We ran PET-OMAD-S (machine-learned potential) on La₂BiO₂ (#139) (+3.38% shear, axes [001] and [100]) and found that its strain energy per atom is 1.196 meV per atom and its shear stress is 0.508 GPa.
We ran rVV10+SOC on L10 AuCu (#123) (under uniaxial strain of +2% in the [110] direction) and found that its electronic density of states near the Fermi level (within about 0.2 eV) is 0.321 states/eV per atom, its average band velocity magnitude at EF is 9.458 10⁵ m/s, its strain energy per atom is 0.387 meV per atom and its longitudinal stress in uniaxial tension (+) or compression (−) is -0.138 GPa.
We ran r²SCAN on Ag₂Zn₄AlSi (#187) and found that its theoretical energy gap is 0.00 eV.
We ran PET-OMAD-S (machine-learned potential) on Pb₄CdSTe₄ (#166) and found that its volume per atom is 30.4 Å³ per atom.
When MoNi₃Al₂ (#123) is calculated with HSE06, the electronic density of states near the Fermi level (within about 0.4 eV) is 0.469 states/eV per atom.
We ran PBEsol on WMoAl₂ (#6) (using the WMoNi₂ cell parameters) and found that its EPC constant λ is 0.370 and its electronic mean free path ℓ at 300 K is 8.511 nm.
We ran HSE06 on LaCdSi (#194) and found that its min. optical phonon freq. at Γ (imag. as negative) is 68.13 cm-1.
We ran PBEsol on Mg₄SeTe₃ (#121) and found that its theoretical direct gap Eg,dir is 2.185 eV.
When LiCu2P2 (I4/mmm) is calculated with r²SCAN, the volume per atom is 14.1 Å³ per atom. When it is measured, the volume is 14.43 Å³/atom (diffraction).
We ran r²SCAN on Zn₃STe₂ (#9) and found that its average distance between Te and its 4 nearest neighbours is 2.636 Å.
We ran HSE06 on SrScPd₂Al (#119) and found that its min. optical phonon freq. at Γ (imag. as negative) is 101.7 cm-1.
When CaY₂SnO₆ (#146) is calculated with B3PW91, the theoretical energy gap is 5.61 eV.